LDA gives rock-salt vanadium carbide [Fm-3m] an average volume per atom of 8.6 Å3/atom. Measurements on it find a volume of 9.14 Å³/atom (diffraction).
GGA-PBE predicts that a freestanding sheet of NbWS2Se2 has a lattice parameter along the a axis of 3.345 angstrom, a lattice parameter b of 5.787 angstrom, an average nearest-neighbor distance ⟨dNN⟩ of 2.471 angstrom and a thickness between the outermost atoms of 3.312 angstrom.
GGA-PBE gives a freestanding sheet of Ti2SSe3 (remark: doubtful) a WF of 5.31 eV.
revPBE gives PbCdSTe [P4/mmm] (at 0.5 GPa) a density of states within about 0.2 eV of the Fermi energy of 0.139 states/eV per atom.